YHfF7 (space group P21)
functional: r²SCAN
calculated band gap: 7.6 eV

NaBC (space group P63/mmc)
functional: r²SCAN
calculated band gap: 1.1 eV

PdGeS (space group Cc)
functional: HSE
calculated band gap: 0.9 eV

LiAgIn2Te4 (space group I-4)
functional: HSE
calculated band gap: 1.6 eV

CsLuSn (space group P4/nmm)
functional: r²SCAN
calculated band gap: 0.9 eV

Ca2MgMoO6 (space group R3)
functional: r2SCANh
calculated band gap: 4.0 eV

Zr3O4S2 (space group P-3m1)
functional: HSE
calculated band gap: 3.2 eV

K2Cr3S4 (space group Cm)
functional: r²SCAN
calculated band gap: 0.7 eV

Cs3Pb3Bi (space group P21/m)
functional: r²SCAN
calculated band gap: 0.5 eV

Ba(ClO3)2 (space group Fdd2)
functional: HSE
calculated band gap: 7.1 eV

Tl3BO3 (space group P63/m)
functional: HSE
calculated band gap: 2.1 eV

Hg2PtI6 (space group P-1)
functional: optB86b-vdW
calculated band gap: 1.1 eV

Li2MnH5 (space group Cmcm), without spin polarization
functional: GGA-PBE
calculated band gap: 0.0 eV

KSb2F11 (space group P-1)
functional: r²SCAN
calculated band gap: 5.4 eV

Tl3TaS4 (space group I-43m)
functional: optB86b-vdW
calculated band gap: 2.5 eV
experiment: band gap 2.6 eV

Sr2FeO4 (space group I4/mmm)
functional: r2SCAN+U
calculated band gap: 0.0 eV

BaGd2F8 (space group C2/m)
functional: HSE
calculated band gap: 9.3 eV

hexagonal MoTe2
functional: HSE
calculated band gap: 1.1 eV
experiment: band gap 1.0 eV (single crystal, resistivity versus temperature)

MnFe4CoSi2 (space group R3m)
functional: r²SCAN
calculated band gap: 0.0 eV

KCuHfS3 (space group Cmcm)
functional: HSE
calculated band gap: 1.6 eV
experiment: band gap 1.7 eV (powder, diffuse reflectance)

UAs (space group P63/mmc)
functional: GGA-PBE
calculated band gap: 0.0 eV
experiment: UAs (Fm-3m): band gap 0 eV (a metal, no gap)

Ta3WO6 (space group P-1)
functional: r²SCAN
calculated band gap: 0.0 eV

Ba3CdHf4O12 (space group Amm2)
functional: HSE
calculated band gap: 4.6 eV

LuHf4O3 (space group R-3m)
functional: HSE
calculated band gap: 0.0 eV